DFT results

Crystal & Symmetry & Method & V/N [A^3/atom] & observed \\
\hline
C$_{4}$H$_{8}$CoO$_{7}$ & P$\bar{1}$ & r2SCAN+U+rVV10 & 9.1 & volume 9.49 Å³/atom (167 K, diffraction) \\
Ti$_{2}$FePt & P4/mmm & DFT (r2SCAN) & 14.6 & - \\
Pd$_{2}$CuAu$_{2}$ & C2/m & DFT (r2SCAN) & 15.3 & - \\
Mn$_{6}$Ga$_{29}$ & P$\bar{1}$ & DFT (r2SCAN) & 16.6 & - \\
HfFeRh$_{4}$Zn$_{2}$ & P4/mmm & DFT (r2SCAN) & 14.2 & - \\
Au$_{14}$InGe & Amm2 & DFT (r2SCAN) & 17.8 & - \\
silver bismuth sulphide & R$\bar{3}$m & r2SCAN+rVV10 & 28.0 & AgBiS2 (P-3m1): volume 22.79 Å³/atom (diffraction) \\
PdPtBr6 & P-31m & r2SCAN+rVV10 & 28.3 & - \\
Mg4Pd5Ag & P4/mmm & DFT (r2SCAN) & 15.7 & - \\
MgZn(TeO3)2 & C2/c & DFT (r2SCAN) & 14.4 & - \\
Sr$_{2}$YHfAs$_{4}$ & P2/m & r2SCAN+rVV10 & 25.9 & - \\
KFe$_{2}$S$_{2}$ & I4/mmm & DFT (r2SCAN) & 19.3 & - \\
GaSeCl & Pnnm & r2SCAN+rVV10 & 25.0 & - \\
Bi4Te3S3 & R3m & r2SCAN+rVV10 & 30.3 & - \\
Sr$_{2}$AlPaO$_{6}$ & P2$_{1}$/c & DFT (r2SCAN) & 13.3 & - \\
Ba2PaNpO6 & Fm-3m & DFT (r2SCAN) & 17.8 & - \\